formula; symmetry; system; functional; remark; result; experiment
SrSnS2; #166; -; DSH; -; theoretical lowest direct bandgap 2.079 eV; -
PtAlSi; P4/nmm; -; DFT (PBEsol); -; "density of states within about 0.2 eV of the Fermi energy 0.353 states/eV per atom; direction-averaged ωp 6.614 eV; Drude ħω_p (ab-plane component) 7.076 eV; Drude plasma energy ħω_p along the c axis 5.576 eV; (ρλ)_avg over directions 10.87 10⁻¹⁶ Ω m²; in-plane ρ0 × λ (⊥ c) 9.545 10⁻¹⁶ Ω m²"; -
BaCuZnIn; #160; using the BaPtZnIn cell parameters; DFT (PBEsol); -; electron-phonon resistivity at 300 K 38 micro-ohm cm; -
Ga2AlPN2; #156; -; PET-OMat-S (machine-learned potential); -; formation enthalpy -0.4 eV/atom; -
MoNi2Al; #123; -; r²SCAN+SOC; -; theoretical energy gap 0.0 eV; -
LiRuBi2O6; #146; -; PBEsol+DMFT; not the ground state; "largest persistent d-electron local moment in the paramagnet 2.286 Bohr magnetons; largest equal-time local magnetic moment of any d shell 2.609 Bohr magnetons"; -
Mg3Hf3Ir3InGa2; #44; -; DFT (PBEsol); -; "shear sound speed (polycrystalline) 2.096 km s⁻¹; Debye temperature derived from elastic moduli 275.6 K"; -
Heusler Co2MnTi; -; -; DFT (PBEsol); -; net magnetization 1.2 Bohr magnetons per atom; -
NiAgTe; #216; -; r2SCAN meta-GGA; -; "total EPC strength λ 0.449; electron mean free path λ (300 K) 5.526 nm"; -
vacancy-ordered double perovskite Cs2HfI6; -; -; r2SCAN meta-GGA; -; theoretical lowest direct bandgap 2.531 eV; -
Sr3AsSb; Pmmn; -; HSE06 hybrid DFT; -; theoretical lowest direct bandgap 1.453 eV; -
AgGaSeTe; #9; -; HSE06 hybrid DFT; -; theoretical energy gap 1.2 eV; -
Fe3InSn2; P6/mmm; -; r2SCAN meta-GGA; "not the ground state; doubtful"; formation enthalpy 0.0 eV/atom; -
MgY2SnN4; I-42m; -; HSE06 hybrid DFT; -; minimum optical phonon frequency ω_min at the Γ point (imaginary modes negative) 168.5 cm^-1; -
Sr2YSbO6; #12; -; HSE06 hybrid DFT; -; theoretical lowest direct bandgap 5.896 eV; -
Sc2YN3; #63; using the Sc2InN3 cell parameters; DFT-LDA; -; density of states within about 0.4 eV of the Fermi energy 0.053 states/eV per atom; -
AcScTeO6; #149; +1% axial strain in the [0001] direction; MACE-MPA-0+D3(BJ) (machine-learned potential); -; minimum optical phonon frequency ω_min at the Γ point (imaginary modes negative) 97.79 cm^-1; -
Sr2AgAuCu2Si4; C222; -; r²SCAN+rVV10; -; density of states within about 0.2 eV of the Fermi energy 0.293 states/eV per atom; -
HfTi4NbN6; #123; -; r2SCAN meta-GGA; -; density of states within about 0.4 eV of the Fermi energy 0.419 states/eV per atom; -
Hf2Sn; #139; -; PET-OMat-S (machine-learned potential); without LO-TO splitting; highest Γ-point phonon frequency 147 cm^-1; -
MgHg3SeTe3; #160; -0.8% biaxial strain parallel to (0001); SOGGA; -; volume per atom 32 Å3/atom; -
V2WMo; #225; external pressure of 6 GPa; r2SCAN meta-GGA; -; theoretical energy gap 0.0 eV; -
Li4RaSb2; #166; -0.5% biaxial strain parallel to (0001); revTPSS; -; theoretical energy gap 0.5 eV; -
Nb2CrMn; #225; -; MACE-MPA-0 (machine-learned potential); -; minimum optical phonon frequency ω_min at the Γ point (imaginary modes negative) 215.7 cm^-1; -
SrTe; P63/mmc; at 1.5 GPa; DD-r²SCANH; -; theoretical lowest direct bandgap 3.406 eV; SrTe (Fm-3m) at ambient pressure: smallest direct gap = 3.6 eV (optical spectroscopy)
TaMo5; #164; -; EAM (force field); -; minimum optical phonon frequency ω_min at the Γ point (imaginary modes negative) 141.8 cm^-1; -
NaAuO2; #12; -; B1WC; -; theoretical energy gap 2.8 eV; -
MgTaRh2; #123; -; TPSS; -; formation enthalpy -0.5 eV/atom; -
In2B4As3N3; #156; -; HSE06 hybrid DFT; -; density of states within about 0.4 eV of the Fermi energy 0.105 states/eV per atom; -
Sc2AlGaN4; #12; -1.2% biaxial strain parallel to (001); DFT-LDA; -; "strain energy Es 4.088 meV per atom; mean in-plane stress σ∥ (positive = tensile) -5.566 GPa"; -
BiInS3; Cmc21; -; rVV10; doubtful; hole effective mass (harmonic mean over directions) 0.748 mₑ; -
CdGaSbTe; R3m; -; PET-MAD-S 1.6 (machine-learned potential); -; bulk modulus 41 GPa; -